Calculated properties

baddeleyite-type scandium oxyfluoride
functional: r²SCAN+rVV10
volume per atom: 11.3 Å³ per atom
measured: volume = 11.46 Å³/atom (diffraction)